1. Ta5Ru6Sn (P2/m), (001) surface: the study of adsorption in HSE06+D4 (starting from r²SCAN's structures) HSE06+D4 adsorption energy of oxygen -2.66 eV
2. Ni4FeO5 (I4/m): r2SCAN meta-GGA ρ 6.69 g/cc, energy relative to the most stable decomposition products 85 meV/atom, cohesive energy E_c 4.92 eV atom⁻¹
3. Li2Pd4GeSi (#11), (001) surface: r2SCAN meta-GGA r2SCAN-calculated energy of nondissociative adsorption of CO2 -0.52 eV
4. Na4MoO5 (#2), (001) surface: r2SCAN meta-GGA adsorption energy of atomic hydrogen on a surface anion -0.11 eV
5. PrAlO3 (#140): r2SCAN meta-GGA V/N 11 Å³ per atom; vs observed: PrAlO3 (R-3c): volume = 10.78 Å³/atom (diffraction)
6. Sc5Te4Se4 (#160): r²SCAN+rVV10 modulus of rigidity (G) 25 GPa, Young's modulus 63 GPa
7. PrCuO2 (R-3m): r2SCAN meta-GGA E_f -2.4 eV atom⁻¹
8. PrPd3Be2 (#62): r2SCAN meta-GGA bulk modulus B_0 116 GPa
9. CuSb6O8(SO4)2 (#2): r²SCAN+U+rVV10 ρ 5.09 g/cc, energy relative to the most stable decomposition products 14 meV/atom
10. LaSe2 (#14), (100) surface: r²SCAN+rVV10 E_vac − E_VBM 5.3 eV
11. Zr6ON6 (P3m1): r2SCAN meta-GGA modulus of rigidity (G) 124 GPa, Young's modulus 315 GPa
12. Ni8Cr2O11 (#2): r²SCAN+U V/N 9 Å³ per atom
13. C15 TaCo2 (Fd-3m), interstitial H: r2SCAN meta-GGA H binding energy (one added atom) -0.28 eV, effective volume of one added hydrogen atom 3.3 Å^3, M_tot(host cell + one H atom) − M_tot(host cell) 0.57 Bohr magnetons, decrease in total magnetic moment on adding one H atom -0.57 Bohr magnetons
14. Hf3Zr3Ni2 (Amm2), interstitial H: r2SCAN meta-GGA H binding energy (one added atom) 0.88 eV, effective volume of one added hydrogen atom 3.3 Å^3, M_tot(host cell + one H atom) − M_tot(host cell) 0.00 Bohr magnetons
15. LiNiAlBr6 (P312): r2SCAN meta-GGA ρ 4.30 g/cc, energy relative to the most stable decomposition products 71 meV/atom, cohesive energy E_c 3.11 eV atom⁻¹
16. CaHf(BO3)2 (#148): HSE06 hybrid DFT computed band gap E_g 7.0 eV
17. Hf3ReSi3 (#63): r2SCAN meta-GGA modulus of rigidity (G) 96 GPa, Young's modulus 246 GPa
18. BaBi2O6 (#162): vdW-DF-cx V/N 17 Å³ per atom
19. Cs(H2S)(SeH) (#8): an optimally tuned hybrid (PBE-based) tuned short-range Hartree–Fock exchange fraction 46.9 %, mean-square spread of the Wannier orbital chosen for optimal tuning 2.95 Å²
20. rhombohedral GaF3, (01-12) surface, against: GaAs: r²SCAN+rVV10 (remark: about 1.1 eV less on a face of like energy) E_vac − E_VBM (semilocal DFT) 12.16 eV, semi-local DFT electron affinity (EA) 6.31 eV
21. LiAl3SiB2O10 (#7): r2SCAN meta-GGA ρ 3.69 g/cc, energy relative to the most stable decomposition products 21 meV/atom, cohesive energy E_c 6.38 eV atom⁻¹
22. Ba2In2Se5 (#61): r²SCAN+rVV10 ρ 5.40 g/cc, energy relative to the most stable decomposition products -13 meV/atom, cohesive energy E_c 4.10 eV atom⁻¹
23. GeS2-II: r²SCAN+rVV10 bulk modulus B_0 27 GPa; vs observed: GeS2 (amorphous): bulk modulus = 13.5 GPa
24. MoSnSb (#127), (110) surface: r2SCAN meta-GGA (remark: on the second side of (110), nearest to Mo) dissociative adsorption barrier of gas-phase H2 (r2SCAN) 0.16 eV, r2SCAN transition-state energy for H2 dissociation 0.16 eV